Calculated properties

With PBE, we obtain for Zr2HfPb3O9 (space group #123) a cell volume per atom of 15 Å^3/atom.
With PBE, we obtain for In4PAs3 (space group Cmm2) a lattice parameter a of 8.679 Å, a cell parameter along the b axis of 17.33 Å, a lattice parameter c of 6.126 Å, a crystal density of 5.154 g/cm^3, a ⟨dNN⟩ of 2.631 Å and a d_min(As–first shell) of 2.665 Å.
Calculations on NiPtFe (space group #156) (-1.5% biaxial strain in the (0001) plane, other dimensions held) with EAM (force field) yield a total energy per atom referenced to zero strain of 7.462 meV per atom and a half-trace of the in-plane stress tensor (compression negative) of -6.822 GPa.
Calculations on SiC (space group #194) (+2% uniaxial strain along [11-20], other dimensions held) with r2SCAN yield a density of electronic states g(E) within roughly 0.2 eV on either side of the Fermi level of 0.100 states/eV per atom.
Calculations on ZnK3H5 (space group #140) (+1.5% biaxial strain in the (100) plane) with PBEsol yield a total energy per atom referenced to zero strain of 0.256 meV per atom and a half-trace of the in-plane stress tensor (compression negative) of 0.568 GPa.
With Stillinger-Weber (force field), we obtain for Cd2SSe (space group P3m1) (-1.5% biaxial strain in the (11-20) plane) (remark: without LO-TO splitting) a highest Γ-point phonon frequency of 371 cm⁻¹.
Calculations on argutite (GeO2) (at 12 GPa) with TPSS (remark: without LO-TO splitting) yield a highest Γ-point phonon frequency of 886 cm⁻¹. In the lab, GeO2 (rutile, P42/mnm) at ambient pressure shows a highest zone-centre phonon of 870 cm⁻¹ (single crystal, B2g, Raman).
With PBEsol, we obtain for α-NiS (-1% uniaxial strain along [1-100]) (remark: without LO-TO splitting) a highest Γ-point phonon frequency of 291 cm⁻¹. In experiments on unstrained NiS (R3m), the highest zone-centre phonon is 370 cm⁻¹ (Raman).